DFT results

Sr2MnGe2OS6 (P-421m), Sb substituting for Ge, 1 in 8 | DFT (PBEsol) (remark: not the ground state; doubtful) | theoretical largest spacing between adjacent energy levels near the Fermi level 0.426 eV [observed: undoped Sr2MnGe2OS6 (P-421m): band gap 3.51 eV (optical)]
InBiS2, (100) film, about 12 Å thick (on the ordered crystal's own axes), with Te for the outermost S | HISS+SOC | density of states N(E) averaged over approximately E_F ± 0.2 eV 0.166 states/eV per atom
Sc2RuSn (P4/mmm), (110) surface, 6.8 Å film | DFT-LDA (remark: doubtful: it includes the strain energy of another functional's geometry) | surface energy 1.64 J/m²
InGa6As3Sb4 (Imm2), neutral Sb vacancy (site 4 of 4), 28-atom cell, from the pure elements | AM05 (remark: doubtful: it includes the strain energy of another functional's geometry) | formation enthalpy 2.70 eV
Ti3Mo3Ge2Si (P-62m, no. 189) | optPBE-vdW (remark: doubtful: it includes the strain energy of another functional's geometry) | enthalpy of formation -0.47 eV atom⁻¹
Rh4Ni (10-11) surface (R-3m, no. 166), 9.2 Å thick film | r2SCAN meta-GGA | net magnetic moment μ 0.42 μB/atom
Ta5Au (Cmmm, no. 65) | HSEsol | V/N 17.4 Å³ per atom
YErNi6Si4 (P6/mmm) | WC (remark: not the ground state) | density of states N(E) averaged over approximately E_F ± 0.4 eV 1.389 states/eV per atom | spin polarization near the Fermi level -54.95 % | largest single-site spin moment (m_max) 2.527 μ_B
Mn4Ir7Ge6 (Im-3m, no. 229), substitutional iron on the manganese site, 1-in-8 replacement | HSE06 hybrid DFT (remark: not the ground state; doubtful: it includes the strain energy of another functional's geometry) | substitution energy 0.99 eV
PdNi2Sn4 (R-3m), neutral Sn-on-Pd antisite, 28-atom cell, from the pure elements | PET-OMAD-S (machine-learned potential) | formation enthalpy 1.30 eV
Nb7ReRh8 (Fmmm, no. 69), dopants close together | r2SCAN meta-GGA | density of states N(E) averaged over approximately E_F ± 0.4 eV 0.745 states/eV per atom
SrMg3ZnO5 (Cm) | rigid-ion Morse (force field) (remark: doubtful: the cell and its end members may not have kept one structure) | energy relative to the composition-weighted average of SrMg4O5 and SrZn4O5 in their C2/m forms -3.868 meV/atom
Ti3Ru2Pt (110) surface (P4/mmm, no. 123), 4.4 Å thick film | DFT (PBEsol) (remark: doubtful) | density of states N(E) averaged over approximately E_F ± 0.2 eV 0.802 states/eV per atom
elemental iron (111) surface (Fm-3m, no. 225), 7.9 Å thick film | r2SCAN meta-GGA (remark: doubtful) | surface energy 2.42 J/m² [observed: Fe (bcc, Im-3m): mean surface energy 2.1 J/m²]
YSiO (R-3m) | r2SCAN meta-GGA | V/N 17.2 Å³ per atom
Ba3SrNb2O9 (P-3m1), As substituting for O (6-fold site), 1 in 18 | DFT (PBEsol) (remark: doubtful) | theoretical largest spacing between adjacent energy levels near the Fermi level 0.358 eV
SnZnSSe (P3m1, no. 156), two-dimensional (2D) nanosheet, layer count 1 | DFT-LDA | theoretical band gap E_g 1.67 eV
ScHfSn (P4/nmm), (100) surface, 8.4 Å film | HISS | density of states N(E) averaged over approximately E_F ± 0.2 eV 0.733 states/eV per atom
Sn3Si13 (Cm, no. 8), neutral vacant tin site (site 1 of 3), Si-rich limit, 32-atom supercell | HSE06 hybrid DFT (remark: doubtful: it includes the strain energy of another functional's geometry) | formation enthalpy 3.51 eV
Nb2Co3Sn, (10-10)-cut slab, roughly 9 angstroms thick, using the ordered phase's crystallographic axes, outermost cobalt atoms replaced by platinum | DFT (PBEsol) | mean nearest-neighbor separation 2.404 Å | thickness excluding van der Waals radii 7.817 Å | distance from a substituted site to the nearest host atom in the film 2.596 Å
ZrNbO4 (I41md) | DFT (PBEsol) | V/N 12.2 Å³ per atom
BaIrRhP2 (100) surface (I-4m2, no. 119), 5.9 Å thick film | HSE06 hybrid DFT | density of states N(E) averaged over approximately E_F ± 0.2 eV 0.305 states/eV per atom
Zr3Ti3Ta2N2 (Fmmm, no. 69) | HSE06 hybrid DFT | theoretical band gap E_g 0.00 eV
YBiO3 (0001) surface (R-3, no. 148), 9.8 Å thick film | HSE06 hybrid DFT | IP 6.90 eV